First-principles data

Formula & Space group & Method & Remark & Formation enthalpy [eV atom⁻¹] & expt. \\
\hline
TiVSiGe & Pmm2 & DFT (r2SCAN) & - & -0.3 & - \\
Ag2CuIn & P3m1 & DFT-PBEsol & - & 0.1 & - \\
ordered GaP$_{0.5}$Sb$_{0.5}$ & P3m1 & DFT (LDA) & - & -0.2 & - \\
TaSnSe$_{4}$ & P2/m & PBE+D3(BJ) & - & -0.5 & - \\
Cd2SeTe & P3m1 & DFT (LDA) & - & -0.4 & - \\
InGaAlP$_{3}$ & Imm2 & PBE+D3(BJ) & doubtful: it includes the strain energy of another functional's geometry & -0.4 & - \\
ordered Hf$_{0.5}$Zr$_{0.25}$Ti$_{0.25}$Cl$_{3}$ & P$\bar{3}$1m & r²SCAN+D3(BJ) & doubtful: it includes the strain energy of another functional's geometry & -2.0 & - \\
ordered PdTe$_{0.25}$Se$_{0.75}$S & P1 & DFT-PBE & doubtful: it includes the strain energy of another functional's geometry & -0.2 & - \\
Ir$_{2}$RhAl$_{3}$ & P$\bar{3}$m1 & LAK & - & -1.1 & - \\
YSc3O6 & R3 & LAK & doubtful: it includes the strain energy of another functional's geometry & -3.8 & - \\
zinc-blende CdTe & - & PBE+D3 & doubtful: it includes the strain energy of another functional's geometry & -0.4 & formation enthalpy = -101 kJ/mol (metal solution calorimetry) \\
ordered AlAs$_{0.25}$P$_{0.75}$ & P6$_{3}$mc & DFT-PBEsol & - & -0.5 & - \\